Simulation summary

Crystal	Symmetry	System	Method	Remark	top zone-centre optical mode [1/cm]	observed
GaAs	-	-1.5% uniaxial strain along [111]	PET-OMAD-S (machine-learned potential)	without LO-TO splitting	262	unstrained GaAs (F-43m): highest zone-centre phonon = 269.1 cm⁻¹ (polycrystal, 295 K, micro-Raman)
HfSSe	P21/m	-0.8% uniaxial strain along [001]	r2SCAN+rVV10	without LO-TO splitting	316	-
Bi₂Te₃	-	two-dimensional (2D) nanosheet, -1% biaxial strain in its plane	PET-OMat-S+D3(BJ) (machine-learned potential)	without LO-TO splitting	152	-
AlScN₂	P3m1, trigonal	-	GGA-PBE	without LO-TO splitting	656	-
Zn₂SSe	P3m1, trigonal	-0.5% biaxial strain in the (0001) plane	GGA-PBE	without LO-TO splitting	286	-
MoNi	P4/mmm, tetragonal	-	PET-OMat-S (machine-learned potential)	without LO-TO splitting	232	-
h-Al₂Ti	-	+2.25% uniaxial strain along [001], other dimensions held	PET-OMat-S (machine-learned potential)	without LO-TO splitting	332	-
SnGe₃	P3m1, trigonal	+4.5% shear strain between [1-100] and [11-20]	GGA-PBEsol	without LO-TO splitting	271	-
CdCaO₂	P4/mmm, tetragonal	+3.6% biaxial strain in the (001) plane, other dimensions held	DFT-LDA	without LO-TO splitting	407	-
cubic NbN	-	-	GGA-PBEsol	without LO-TO splitting	408	-
B2 RuSc	Pm3̄m, cubic	at 12 GPa	MACE-MPA-0 (machine-learned potential)	without LO-TO splitting	191	-
Al₇P₆As	R3m, rhombohedral	-	PET-MAD-S 1.6 (machine-learned potential)	without LO-TO splitting	481	-